First-principles data

1. Ti1 W4 (0001) (R-3m), 9.2 Å film: PBEsol (remark: doubtful: it includes the strain energy of another functional's geometry) E_surf 3.51 J/m²
2. Au1 Cu1 Sb2 (10-10) (P-3m1), 14.9 Å film: r2SCAN (remark: doubtful: it includes the strain energy of another functional's geometry) E_surf 0.35 J/m²
3. Ge1 Hf1 O8 Si2 (P2_1): PBEsol theoretical density 3.340 g/cm3, mean nearest-neighbour distance 1.676 Å, lattice parameter a 7.470 Å, b-axis lattice constant 7.666 Å, c 7.559 Å, β (conventional cell) 90.22 degrees
4. Bi3 S6 Sb1 (Cm): r2SCAN+D3(BJ) heat of formation -0.39 eV atom⁻¹
5. ZrSn2 (Fddd), (010) surface, 12.1 Å film: PBE electronic density of states near the Fermi level (within about 0.2 eV) 0.562 states/eV per atom
6. Fe1 Mo1 Si2 (P2_1): r2SCAN+rVV10 net spin moment 0.45 μB per atom
7. alpha-CoSO4, Cl substituting for O (ClO) (1-fold site), 1 in 24: r2SCAN total spin magnetic moment of the cell 17 μB, largest atomic spin magnetic moment 2.563 μB
8. Al3 As2 Ga1 In1 P3 (Pm): MS2 (remark: doubtful: it includes the strain energy of another functional's geometry) heat of formation -0.52 eV atom⁻¹
9. Ni2 Pt1 Si4 Ti1 (Pm): PBE electronic density of states near the Fermi level (within about 0.4 eV) 0.563 states/eV per atom
10. ordered Mg0.5Zn0.5O (11-20) (R-3m), 4.6 Å film: PBE vacuum work function 4.57 eV
11. Bi1 Se4 Ta1 (Cm), sheet, 2 layers: PBE vacuum work function 5.57 eV
12. Al1 B1 N1 P1 (Pmc2_1): PET-OMat-S (machine-learned potential) energy of mixing ΔE_mix (reference states: AlBN2 and AlBP2, both in space group Pmc21) 96.99 meV per atom
13. InGa3As4 (R3m), Fe substituting for Ga (site 2 of 3), 1 in 12: r2SCAN (remark: doubtful: the moment doesn't fit the electron count, so bands are partly filled on this k-mesh) computed energy gap between occupied and unoccupied states 0.000 eV
14. Ir1 O4 Sn1 (100) (Cmmm), 6.6 Å film: PBE net spin moment 0.09 μB per atom
15. Te-I (0001), 21.9 Å film: PBEsol+D3(BJ) (remark: doubtful) computed electronic band gap 0.00 eV; vs measured: bulk Te (P3121): band gap 0.34 eV (crystalline Te)
16. FePtSi2 (P21), (001) surface, 14.0 Å film: revPBE (remark: doubtful) vacuum work function 4.75 eV
17. Sb2 Te3 (R-3m): PBE+D3(BJ) lattice parameter a 4.277 Å, c 29.75 Å, theoretical density 6.620 g/cm3, mean nearest-neighbour distance 3.036 Å, avg. interlayer spacing 9.918 Å; vs measured: a = 4.267, c = 30.451 Å (Bi2Te3-type rhombohedral, 300 K, hexagonal setting, neutron powder diffraction), density 6.47 g/cm³ (trigonal)
18. ordered W0.5Mo0.5Al5 (P312), Si substituting for Al (SiAl) (site 4 of 5), 1 in 30: PET-MAD-S 1.6 (machine-learned potential) substitution energy E_sub 0.49 eV
19. O2 Ru1 (P4_2/mnm), F substituting for O (FO), 1 in 16: PBEsol lattice parameter a 4.479 Å, c 3.105 Å, mean dopant-site bond length (CN = 3) 2.080 Å, lattice volume change on a per-atom basis 0.952 %
20. Bh-ordered CoPt: PBEsol heat of formation -0.02 eV atom⁻¹; vs measured: CoPt (P4/mmm): formation enthalpy -26.8 kJ/mol (ordered)
21. Mo1 S2 Se2 W1 (R3m), Cl substituting for S (ClS) (next to 3 W), 1 in 8: r2SCAN+D3(BJ) computed largest gap near EF 0.740 eV, computed energy gap between occupied and unoccupied states 0.000 eV; vs measured: Mo1 S2 Se2 W1 (alloy, P63/mmc): optical gap 1.74 eV (nanostructure, UV-Vis absorbance)
22. Cu2 Se2 Tl1 (I4/mmm): PBE (remark: doubtful: it includes the strain energy of another functional's geometry) heat of formation -0.17 eV atom⁻¹; vs measured: formation enthalpy -118.6 kJ/mol (298 K, EMF of cells with a Cu+ solid electrolyte)
23. C1 Ge2 Si1 (R3m): optB88-vdW electronic density of states near the Fermi level (within about 0.4 eV) 0.121 states/eV per atom
24. N2 Si1 Ti1 (R-3m): PBE lattice parameter a 2.779 Å, c 15.55 Å, theoretical density 4.978 g/cm3, mean nearest-neighbour distance 1.990 Å, shortest interatomic distance 1.907 Å